First-principles data

cubic gallium phosphide(110) (15.4 Å thin film) was studied in PBE+D4, where its ionization potential equals 5.28 eV. Experiment gives it an ionisation energy of 5.95 eV ((110) face).
Within r²SCAN+rVV10, an isolated sheet of HfZr₃S₂Se₄Te₂ is found to have an ionization potential of 5.38 eV.
Within PBE+D3(BJ), potassium tetrafluoroaluminate(100) in I4̄m2, tetragonal (18.3 Å thin film) is found to have an ionization potential of 8.70 eV.
The (001) surface of scheelite-type YVO4 in I41/a (8.5 Å film) was studied in DFT (PBE), where its ionization potential equals 7.27 eV.
Within HSE06@PBE, a sheet of Ga2SeS in P63mc (4 layers) (remark: doubtful) is found to have an ionization potential of 5.36 eV.
Within DFT (PBE), α′-gallium(III) sulfide(010) in Cc, monoclinic (6.4 Å thin film) is found to have an ionization potential of 5.84 eV.
Within HSE06@PBE, B1 barium oxide(001) (11.2 Å thin film) is found to have an ionization potential of 4.22 eV. In experiments on BaO (Fm-3m), the ionisation energy is 5 eV (photoemission threshold).
The (010) surface of Al5InAs6 in Cm (12.2 Å film) was studied in hybrid DFT (HSE06), where its ionization potential equals 5.71 eV.